Simulation summary

crystal & space group & functional & computed bandgap energy [eV] & experiment \\
\hline
K₂CrCl₆ & I4/mmm & r²SCAN+U & 0.00 & - \\
WNBr3 & Cmc21 & r²SCAN+rVV10 & 1.55 & - \\
titanyl fluoride (TiOF₂) & P3₁21 & HSE06 hybrid DFT & 4.69 & TiOF2 (cubic, Pm-3m): band gap = 2.97 eV (powder, UV-Vis diffuse reflectance) \\
ThRhSb & F-43m & DFT (PBE) & 0.74 & - \\
BeB2O4 & Iba2 & HSE06 hybrid DFT & 8.68 & - \\
Zn(OH)₂·H₂O & Pc & r2SCAN meta-GGA & 3.35 & - \\
Zr5GaSn3 & P63/mcm & r2SCAN meta-GGA & 0.00 & - \\
CsAu₂As & Pnma & r2SCAN meta-GGA & 0.00 & - \\
beta-zirconium nitride iodide & - & HSE06 hybrid DFT & 1.49 & - \\
strontium metaantimonate (SrSb₂O₆) & P6₃/mcm & HSE06 hybrid DFT & 4.69 & SrSb2O6 (P-31m): band gap = 5.0 eV (powder, optical) \\
Ti₂Te₃I & P3̄m1 & r²SCAN+rVV10 & 0.00 & - \\
Sr₂HfO₄ & Cmce & HSE06 hybrid DFT & 5.48 & - \\
Ca₃SbCl₃ & Pm3̄m & HSE06 hybrid DFT & 2.68 & - \\
CsRbHgCl₄ & Ama2 & r²SCAN+rVV10 & 3.51 & - \\
LiCrGe₂O₆ & C2/c & r2SCAN meta-GGA & 2.65 & - \\
BiCdO₂Br & Amm2 & r²SCAN+rVV10 & 2.07 & BiCdO2Br (alloy, I4/mmm): band gap = 2.76 eV (nanostructure, diffuse reflectance) \\